NbW4TiC6 (P-6m2); rMS-RPBEl; net spin moment: 0.04 μ_B/atom
RbFeTe2 (C2/c); r²SCAN+rVV10; hole eff. mass (directional harmonic avg.): 0.821 m_e; maximum spin magnetic moment on a single atom: 3.455 Bohr magnetons
Na2AgScCl6 (R-3); DFT-r2SCAN; formation enthalpy: -1.94 eV/atom
LiLa2AuO2Te2 (P-4m2); revTPSS (remark: doubtful: it includes the strain energy of another functional's geometry); formation enthalpy: -2.09 eV/atom
InGeSb (Cm); BEEF-vdW; mean atomic volume: 26.6 Å^3/atom
Ni7Ag (Fm-3m); DFT-r2SCAN; ρ: 9.468 g/cc; average nearest-neighbor distance ⟨dNN⟩: 2.524 Å; lattice parameter a: 7.139 Å; avg. NN distance at the Ni site (12 neighbors): 2.524 Å
SiO2 (P21/c); r²SCAN+D3(BJ)-ATM (remark: without LO-TO splitting); top zone-centre optical mode: 1217 cm-1; vs experimental value: SiO2 (rutile (stishovite), P42/mnm): highest zone-centre phonon = 967 cm⁻¹ (Raman scattering)
InAl3AsSb3 (R3m); MS0; formation enthalpy: -0.28 eV/atom
trigonal Ti2C (R-3m); PET-OMAD-S (machine-learned potential); relative total energy (Fd-3m phase taken as zero): 0.84 meV per atom
ZrMn2O6 (P-31m); SevenNet-0 (machine-learned potential) (remark: not the ground state); mean atomic volume: 10.9 Å^3/atom
TaMo4 (I4/m), (001)-plane biaxial strain: +1.2%; DFT (LDA); density of states N(E) averaged over approximately EF ± 0.2 eV: 0.507 states/eV per atom
NbMoSiGe (Pmm2); DFT-r2SCAN; mean atomic volume: 16.0 Å^3/atom